Q: What does r2SCAN+SOC give for Zn substituting for In in Mg9InSn2 (P4/mmm) (1 in 4) (remark: doubtful: it includes the strain energy of another functional's geometry)?
A: The substitutional energy is 0.49 eV.

Task: estimate the PBEsol result for the (110) surface of HgS (P42/mnm) (12.7 Å film).
Answer: electron affinity (EA) 5.16 eV

Task: estimate the r²SCAN result for a neutral vacancy on the Ir sublattice (V(Ir)) in WMoRuIr (Pmmm) (simulation box of 32 atoms).
Answer: average nearest-neighbor outward relaxation at the defect site -0.021 Å and largest atomic shift in the host crystal 0.041 Å

Task: estimate the r²SCAN result for Re substituting for In in orthorhombic LaInO3 (Pnma) (1 in 8).
Answer: lattice parameter along the a axis 5.979 Å, lattice parameter b 8.182 Å, lattice parameter c 5.696 Å, ⟨dNN⟩ (dopant site, 6-fold coordination) 2.103 Å and relative change in volume per atom -1.023 %

Q: What does r²SCAN give for a neutral Ge vacancy (site 4 of 7) in Ge7Si4C (Cm) (36-atom cell) (remark: doubtful: the result may have an error that comes from the set-up or the analysis)?
A: The average nearest-neighbor outward relaxation at the defect site is 0.418 Å.

Task: estimate the LDA result for a thin film exposing the (110) face of Ca₃Ga₄Si₂ (thickness t ≈ 8 Å (ordered-cell indices)).
Answer: near-Fermi-level density of states (DOS, window half-width ≈ 0.2 eV) 0.522 states/eV per atom

Task: estimate the HSE06 result for Al substituting for B in CaB12Sn (Fm-3m) (1 in 48) (remark: doubtful: the cell isn't fully relaxed).
Answer: substitutional energy 3.32 eV

Task: estimate the LDA result for Y₄TeSe₂ (R3̄m) (remark: doubtful: it includes the strain energy of another functional's geometry).
Answer: formation energy per atom -1.45 eV/atom

Task: estimate the HSE06+D3(BJ) result for Hf substituting for Zr in ZrTeSe4 (P2/m) (1 in 4).
Answer: computed largest gap near EF 1.173 eV and computed energy separation between the highest filled and lowest empty states 1.173 eV

Q: What does r²SCAN give for Ca₂YZn₃ (P4/mmm)?
A: The formation energy per atom is -0.29 eV/atom.

Task: estimate the HSE06 result for ordered Zr₅Zn₀.₅Cd₀.₅Pb₃ (P3̄1m) (remark: doubtful: it includes the strain energy of another functional's geometry).
Answer: formation energy per atom -0.39 eV/atom

Task: estimate the HISS result for the (100) surface of BaAg3Sb2 (C2/m) (7.9 Å film).
Answer: near-Fermi-level density of states (DOS, window half-width ≈ 0.2 eV) 0.141 states/eV per atom

Task: estimate the MS1 result for a Rh dopant on a Sn site (Rh(Sn)) in lanthanum stannate pyrochlore (substitution level 1/8).
Answer: net spin magnetic moment per cell 1 μ_B and largest atomic spin magnetic moment 0.714 μ_B

Task: estimate the PBEsol result for neutral interstitial Ba (Baᵢ) in Ba₃Cr₂S₆ (R3̄c) (simulation box of 44 atoms) (remark: not the ground state; doubtful: the moment doesn't fit the electron count, so bands are partly filled on this k-mesh).
Answer: net spin magnetic moment per cell 24.5 μ_B and largest atomic spin magnetic moment 3.185 μ_B

Q: What does optPBE-vdW give for W₃GaAl₃Ge₂ (C2)?
A: The near-Fermi-level density of states (DOS, window half-width ≈ 0.2 eV) is 0.313 states/eV per atom.

Task: estimate the MACE-MPA-0 (machine-learned potential) result for Fe₂Pt₂Cu₅Ni (Pm).
Answer: polycrystalline shear modulus in the Voigt-Reuss-Hill approximation 60.72 GPa, Hill-averaged Young's modulus 161.1 GPa, highest Γ-point phonon frequency of the simulation cell 242.7 cm^-1, ΔE_mix vs. R3m FePtNi₃ and R3m FePtCu₃ 8.340 meV per atom, Poisson's ratio (Voigt–Reuss–Hill average) 0.327 and longitudinal sound velocity vl (polycrystalline) 4.584 km s⁻¹

Q: What does PBEsol give for the (110) face of PdTl₂F₆ (Fm3̄m) (9.0 Å slab)?
A: The electron affinity (EA) is 5.61 eV.

Task: estimate the HSE06 result for PdNiAuIn2 (P3m1).
Answer: volume 18.0 Å^3/atom

Task: estimate the PBEsol result for a neutral Rh-on-Al antisite (Rh(Al)) (8-fold site) in RhAl₃ (P4₂/mnm) (simulation box of 32 atoms).
Answer: near-Fermi-level density of states (DOS, window half-width ≈ 0.4 eV) 0.253 states/eV per atom

Q: What does r²SCAN give for neutral interstitial Mg (Mgᵢ) in MgCu₆Si₂ (P4/mmm) (36-atom supercell, referenced to the pure elements)?
A: The E_form is 0.49 eV.

Task: estimate the optPBE-vdW result for the (101̄1) face of Co₄Pd (R3̄m) (4.4 Å slab).
Answer: E_vac − EF 4.84 eV

Q: What does r²SCAN give for ordered AlTeCl₀.₅Br₀.₅ (Cm)?
A: The computed largest gap near EF is 2.602 eV and the computed energy separation between the highest filled and lowest empty states is 2.602 eV.

Q: What does PBEsol+D3 give for the (112̄0) face of Sr₂AsI (R3̄m) (18.2 Å slab)?
A: The ionization potential (IP) is 3.18 eV.

Task: estimate the HISS result for a H dopant on an O site (H(O)) (2-fold site) in MgV₂O₆ (magnesium metavanadate) (C2/m) (substitution level 1/36).
Answer: net spin magnetic moment per cell 1 μ_B and largest atomic spin magnetic moment 0.778 μ_B

Q: What does HSE06 give for a Pb dopant on an Al site (Pb(Al)) in TaIrAl₂ (P4/mmm) (substitution level 1/16)?
A: The near-Fermi-level density of states (DOS, window half-width ≈ 0.4 eV) is 0.218 states/eV per atom.

Task: estimate the PBEsol result for Rb₄RhO₄ (C2/m).
Answer: formation energy per atom -1.18 eV/atom

Q: What does r²SCAN give for In substituting for Hg in HgZn3S4 (P-43m) (1 in 4)?
A: The lattice parameter along the a axis is 5.545 Å, the ⟨dNN⟩ (dopant site, 4-fold coordination) is 2.507 Å and the relative change in volume per atom is 1.356 %.

Task: estimate the PBEsol result for Al substituting for Si in ZnIn6SiN8 (P-42m) (1 in 4).
Answer: substitutional energy 0.93 eV

Q: What does HSE06 give for ordered AgAlS₀.₅Te₁.₅ (C2)?
A: The electron band mass is 0.17 m₀.

Q: What does r²SCAN give for a thin film exposing the (001) face of YMnGe (thickness t ≈ 14 Å (ordered-cell indices))?
A: The near-Fermi-level density of states (DOS, window half-width ≈ 0.2 eV) is 0.763 states/eV per atom, the spin polarization near EF is 14.94 % and the largest atomic spin magnetic moment is 3.361 μ_B.

Q: What does r²SCAN give for a Cl dopant on a Se site (Cl(Se)) in YScSe₂ (R3̄m) (substitution level 1/14)?
A: The near-Fermi-level density of states (DOS, window half-width ≈ 0.4 eV) is 0.555 states/eV per atom.

Q: What does SCAN give for a P dopant on a Se site (P(Se)) in ordered PbSe₀.₅Te₀.₅ (R3m) (substitution level 1/7)?
A: The computed largest gap near EF is 0.822 eV and the computed energy separation between the highest filled and lowest empty states is 0.000 eV.
In experiments on undoped PbSe0.5Te0.5 (alloy, Fm-3m), the band gap is 0.3 eV (300 K, optical gap).